Simulation summary

At the DD-RSH-CAM with spin-orbit coupling level, CsTlCl3 (cesium thallium trichloride) (Fm-3m) shows a calculated band gap of 2.27 eV. As measured, CsTlCl3 (perovskite) has an optical gap of 2.5 eV (approximate). According to PBE, BaMnVF6 (F-43m) has a density of 4.11 g/cm^3 and a cohesive energy (E_coh) of 4.87 eV/atom. At the r2SCAN level, NaAuCO3 (Pnma) shows a density of 5.70 g/cm^3, an energy relative to competing phases of 10 meV per atom and a cohesive energy (E_coh) of 4.73 eV/atom. According to PBEsol, NaZr2S4 (R-3m) has a net magnetization of 0.00 Bohr magnetons per atom. According to r2SCAN, K2PdSb2 (Cmcm) (without spin polarization) has a calculated band gap of 0.92 eV. At the r²SCAN+rVV10 level, VIrSi (F-43m) shows an average volume per atom of 15.4 Å3/atom. At the r²SCAN+rVV10 level, Ga4B9N9S4 (P3m1) shows a density of 3.00 g/cm^3, an energy relative to competing phases of 17 meV per atom and a cohesive energy (E_coh) of 5.98 eV/atom. According to HSE06, Na2MgSe2 (C2/m) has a formation energy from the elements of -1.29 eV/atom. At the r2SCAN level, LiSr4Al3N6 (Im-3m) shows a calculated band gap of 0.41 eV. At the r2SCAN level, CsLaCdTe3 (Cmcm) shows an average volume per atom of 41.0 Å3/atom. When CsLaCdTe3 (Cmcm) is measured, the volume is 39.28 Å³/atom (293 K, diffraction). According to r2SCAN, RbY(CO3)2 (R-3m) has a net magnetization of 0.00 Bohr magnetons per atom. According to r2SCAN, MnPt (platinum manganese) (I41/amd) has an average volume per atom of 14.8 Å3/atom. When MnPt (P4/mmm) is measured, the volume is 14.66 Å³/atom (diffraction).